r²SCAN predicts that the (100) surface of SiGe in I-4m2 (7.8 Å film, hydrogen-capped) has an electron affinity of 3.37 eV.
Experimentally, MgTe (P63mc) has a volume of 33.00 Å³/atom (diffraction). r²SCAN predicts that wurtzite MgTe has a volume of 33.7 Å³ per atom.
GGA-PBE predicts that Y substituting for Hf (next to 6 Si and 4 Ta) in HfTaSi in Amm2 (8.33% Y) (remark: doubtful: the average over energy may be far from the value at the Fermi level itself, and can even change the other way) has a density of states within about 0.4 eV of the Fermi level of 0.679 states/eV per atom.
GGA-PBE predicts that the (110) facet of zinc-blende BiGa in F$\bar{4}$3m (17.9 Å film) has a work function of 4.04 eV.
MACE-MPA-0 (machine-learned potential) predicts that orthorhombic Ta$_3$HfSe$_7$O in Pmm2 has a highest zone-centre vibration of the computed cell of 477.4 cm⁻¹.
HSE gives rhombohedral La$_2$TiBiO$_6$ (lanthanum titanium bismuth oxide) in R3 a computed gap between filled and empty levels of 1.655 eV and a largest spin moment on one atom of 0.520 μB.
DFT-LDA gives the V$_\text{Ni}$ (q = 0) defect in L11 CuNi in R$\bar{3}$m (32-atom cell) (remark: doubtful) a density of states within about 0.4 eV of the Fermi level of 0.929 states/eV per atom and a spin polarisation near the Fermi level of -9.68 %.
GGA-PBE predicts that orthorhombic ordered W$_{0.5}$Mo$_{0.5}$Te$_2$ in Pmmn (remark: doubtful) has an electron effective mass of 0.47 electron masses.
DFT-LDA gives the (110) facet of L10 NiCo (10.3 Å film) (remark: doubtful: it includes the strain energy of another functional's geometry) a surface energy of 3.06 J/m².
Experimentally, BaSe (cubic, Fm-3m) has an electron affinity of 0.95 eV (298 K). PBE0@PBE gives the (001) facet of rock-salt BaSe in Fm$\bar{3}$m (6.7 Å film) an electron affinity of 1.43 eV.
GGA-PBEsol gives the Mg$_\text{Al}$ defect (next to 3 As and 1 P) in rhombohedral ordered AlP$_{0.5}$As$_{0.5}$ in R3m (under +0.5% of biaxial strain in the (0001) plane ({111} on the underlying cubic axes), 1 in 14) a substitution energy of 1.07 eV.
r²SCAN gives the In$_\text{Al}$ defect in rhombohedral ordered Ga$_{0.5}$Al$_{0.5}$P$_{0.5}$As$_{0.5}$ in R3m (1 in 7) a computed widest gap near the Fermi level of 1.493 eV and a computed gap between filled and empty levels of 1.493 eV.
rVV10 gives a nanosheet of SrHfSe$_6$ (strontium hafnium selenide) (remark: doubtful) a density of states within about 0.4 eV of the Fermi level of 0.329 states/eV per atom.
WC gives the (001) facet of rock-salt InN (11.6 Å film) (remark: doubtful) a density of states within about 0.2 eV of the Fermi level of 0.073 states/eV per atom.
PBE+D3(BJ) predicts that rhombohedral AuGaS$_2$ (gold gallium sulfide) in R3m has a volume of 22.2 Å³ per atom.
GGA-PBEsol gives trigonal TaMoN$_2$ (tantalum molybdenum nitride) in P$\bar{3}$m1 a lowest optical phonon at the zone centre (negative if imaginary) of 171.2 cm⁻¹.
DFT-LDA gives rhombohedral NbZrCN in R3m a density of states within about 0.4 eV of the Fermi level of 0.322 states/eV per atom.
SevenNet-0+D3(BJ) (machine-learned potential) gives Zn substituting for Al in ScInAl2O6 in P-3m1 (1 in 6) a substitution energy of 4.95 eV.
GGA-PBEsol gives Ta4Nb2AsPC4 in Cm a density of states within about 0.4 eV of the Fermi level of 0.496 states/eV per atom and an energy of mixing from Ta2NbPC2 and Ta2NbAsC2 in the Pm structure of -1.376 meV/atom.
SevenNet-l3i5 (machine-learned potential) predicts that a neutral Li interstitial in CdZnIn4O8 in F-43m (28-atom cell, from the pure elements) has a formation energy of -0.68 eV.
r²SCAN predicts that the Ga$_\text{In}$ defect (5-fold site) in hexagonal In$_2$S$_3$ (indium sulfide) in P6$_1$ (1 in 12) (remark: doubtful: it includes the strain energy of another functional's geometry) has a substitution energy of 0.16 eV.
MACE-MPA-0 (machine-learned potential) gives the (11$\bar{2}$0) facet of hexagonal Au-Ag compound AuAg in P$\bar{6}$m2 (8.7 Å film) a surface energy of 0.82 J/m².
r2SCAN+SOC gives tetragonal YThN$_2$ (yttrium thorium nitride) in P4/mmm a volume of 16.1 Å³ per atom.
PET-OMAD-S (machine-learned potential) gives the (010) facet of orthorhombic ZnCd$_2$S$_2$Se in Imm2 (12.2 Å film) a surface energy of 0.43 J/m².